* tetragonal SnMgO2 [P4mm], 6 GPa: PBEsol+D3 (remark: doubtful: it relaxed to a cell whose proportions differ from the given one's by over 8%) volume per atom 14.3 A^3/atom
* tetragonal Ba3HfZr2O9 [P4/mmm]: DFT-PBE unit-cell parameter a 4.224 Å, c 12.68 Å, mass per unit volume 6.732 g/cm³, average nearest-neighbor distance 2.283 Å
* Sn2GeSiO8 [P3m1]: MACE-MPA-0 (machine-learned potential) lowest Γ-point phonon frequency excluding acoustic modes (imaginary reported as negative) -214.1 cm^-1
* trigonal In2Ga5AlN8 [P3m1], -1.6% biaxial strain parallel to (0001): DFT-PBE me* 0.13 m_e
* ZnHfO3 [R3c]: DFT-PBE E_f -2.65 eV atom⁻¹
* GeSSe, two-dimensional structure: DFT-PBE (remark: doubtful: the gap is so narrow that the bands may be crossed or inverted) computed smallest valence-to-conduction band gap at the same k-point 0.719 eV
* ilmenite sodium bismuthate(V): DFT-PBEsol volume per atom 14.5 A^3/atom [measured: volume = 14.31 Å³/atom (diffraction)]
* orthorhombic HfZrNb2W2 [Pmma]: PET-OMAD-S (machine-learned potential) (remark: without LO-TO splitting) highest Γ-point phonon frequency 292 cm^-1
* GeTaVS6, two-dimensional structure, in-plane uniaxial ε = +6%, ⊥ shortest lattice translation, other dimensions kept constant: PET-OMAD-S (machine-learned potential) total energy per atom referenced to zero strain 15.58 meV per atom, in-plane uniaxial stress (+ tensile, − compressive) 3.105 N/m
* tetragonal MoNbN2 [P4/mmm], lattice fixed to that of HfNbN2: DFT-PBEsol near-Fermi-level density of states (DOS, window half-width ≈ 0.2 eV) 0.675 states/eV per atom, mean Fermi speed 5.242 10⁵ m/s, largest atomic spin magnetic moment 0.001 Bohr magnetons
* cubic rubidium fluoride [F-43m]: DFT-PBE Hill-averaged shear modulus GH 2.86 GPa, modulus of elasticity (Hill average) 8.15 GPa, energy relative to the rock-salt phase 73.35 meV per atom, VRH Poisson's ratio 0.423 [measured: RbF (Fm-3m): shear modulus = 12.7 GPa (single crystal, Voigt-Reuss-Hill average of single-crystal constants); RbF (NaCl structure, Fm-3m): Young's modulus = 33.35 GPa (polycrystal, 298 K, Voigt-Reuss-Hill average of single-crystal constants, from single-crystal elastic constants), Poisson's ratio = 0.299 (polycrystal, 298 K, Voigt-Reuss-Hill average of single-crystal constants, from single-crystal elastic constants)]
* tetragonal MnCo3 [P4/mmm], +2% biaxial strain parallel to (001): revPBE near-Fermi-level density of states (DOS, window half-width ≈ 0.2 eV) 0.966 states/eV per atom, mean Fermi speed 2.151 10⁵ m/s, spin polarization ratio near the Fermi energy -67.25 %, largest atomic spin magnetic moment 3.291 Bohr magnetons, total energy per atom referenced to zero strain 5.367 meV per atom, mean in-plane stress (negative in compression) 3.744 GPa [measured: unstrained Co0.75Mn0.25 (alloy, Fm-3m): ordered moment = 0.6 μB (for Co, average moment)]